Formula  Space group  System  Method  Remark  Volume [Å³/atom]  measured
rhombohedral ordered AlAs0.6Sb0.4  R3m  -  PET-OMAD-S (machine-learned potential)  -  25  -
monoclinic SrSnSe2  Cm  -  vdW-DF-C09  doubtful  29  -
Hf3S2Se3Te  P3m1  -0.8% biaxial strain in the (0001) plane  rVV10  -  25  -
rhombohedral ordered CaTe0.25Se0.75  R-3m  -  optB88-vdW  -  28  -
cubic ZnO  F-43m  -2.4% [110] uniaxial strain  r²SCAN+rVV10  -  12  unstrained ZnO (P63mc): volume 11.90 Å³/atom (293 K, diffraction)
monoclinic SrCaGe2Se4  P2/m  ε_biax = +1.2% in the (001) plane  WC  -  26  -
tetragonal Pt2Pd3  I4/mmm  ε_biax = +1.5% in the (110) plane  HSE06 hybrid DFT  -  15  -
Nb4Co4Ga2BiSb  I-4  -  r2SCAN meta-GGA  -  17  -
tetragonal AgInSiTe4  I-4  -  mBEEF  -  33  -
Zn2SnTe2Se2  P2  -  DFT-LDA  -  27  -
ZnGeN2  R-3m  -  DFT (PBEsol)  -  9  ZnGeN2 (Pna21): volume 11.40 Å³/atom (diffraction)
chalcopyrite ZnSnP2  -  +1.6% [001] uniaxial strain  DFT-LDA  -  22  -
rhombohedral Li4SrAs2  R-3m  -  DFT (PBEsol)  -  19  -
PbZn3Te4  P-43m  -  DFT (PBEsol)  -  32  -
Co4AlIn2Ge  Pmmm  +3% biaxial strain in the (001) plane  r2SCAN meta-GGA  -  14  -
hexagonal ScAl2N3  P-6m2  -0.75% [1-100] uniaxial strain  r2SCAN meta-GGA  -  11  -
rhombohedral InSnO2  R-3m  -  SOGGA  -  16  -
trigonal Sc3In2AlN6  P-3m1  -  DFT-LDA  -  11  -
rhombohedral LiAlSn2O6  R3  -  DFT (PBEsol)  -  11  -
Au2Al2SeS3  C2  -  HISS  -  21  -
rhombohedral BaMgCu2  R3m  -  r2SCAN meta-GGA  -  25  -
tetragonal ordered PbGe0.5Sn0.5  P-4m2  -  PET-OMAD-S (machine-learned potential)  -  35  -
orthorhombic Rh2CuNi3  Cmmm  -  PET-OMat-S (machine-learned potential)  -  12  -
tetragonal SrRhGe3  I4mm  at 10 GPa  r²SCAN+SOC  -  18  -
hexagonal ErAl2  P6/mmm  -  PET-OMat-S (machine-learned potential)  -  20  -
trigonal CsRbLiInH6  P3m1  -  r2SCAN meta-GGA  -  17  -
tetragonal TiVN  P4/nmm  -  MACE-MPA-0 (machine-learned potential)  -  11  -
orthorhombic Sc2PtCuAl4  Amm2  -  DFT (PBEsol)  -  17  -
tetragonal Ba2LuO3Cl  P4/nmm  -  DFT (PBEsol)  -  19  -
tetragonal BaTiN2  I-42d  -  PET-OMat-S (machine-learned potential)  -  18  -
tetragonal ordered Si0.5Ge0.5O2  I-4  -  PET-OMAD-S+D3(BJ) (machine-learned potential)  -  15  -
tetragonal MoPtAl2  P4/mmm  ε_biax = -1% in the (001) plane  HSEsol+SOC  -  14  -